crystal  symmetry  case  functional  remark  result  experimental value
B2 TaRu  Pm-3m  -  PBE  -  average volume per atom 16.0 Å³/atom  volume 16.19 Å³/atom (diffraction)
cubic ZrSi  F-43m  -  PBE+D2  -  average volume per atom 27.0 Å³/atom  ZrSi (Cmcm): volume 17.49 Å³/atom (diffraction)
monoclinic GaAl3N4  Cm  (001) in-plane biaxial strain of -2.25%  LDA  -  average volume per atom 10.1 Å³/atom  -
thortveitite (Sc2Si2O7)  C2/m  -1% biaxial strain in the (001) plane  PBE  -  average electron effective mass 2.06 m_0  -
monoclinic CdBiO2Cl  P21/m  +1% [001] uniaxial strain  MACE-MPA-0+D3(BJ) (machine-learned potential)  -  average volume per atom 19.1 Å³/atom  unstrained CdBiO2Cl (P21/m): volume 18.65 Å³/atom (293 K, diffraction)
tetragonal CdHgSe2  P-4m2  -  SevenNet-l3i5+D3(BJ) (machine-learned potential)  without LO-TO splitting  highest optical phonon frequency at Γ 182 cm-1  -
orthorhombic LuLaTe6  Amm2  -  PBE+D3(BJ)  -  unit cell dimension a 4.307 Å; b-axis length 4.324 Å; cell length c 25.51 Å; ρ 7.547 g/cm³; average nearest-neighbor distance 3.104 Å; shortest Lu–X distance (X in the first shell) 3.120 Å  -
In3PAsSb  Imm2  +0.75% biaxial strain in the (100) plane  PET-MAD-S 1.6 (machine-learned potential)  -  total energy per atom referenced to zero strain 1.040 meV atom⁻¹; ⟨σ∥⟩ (tension positive) 0.745 GPa  -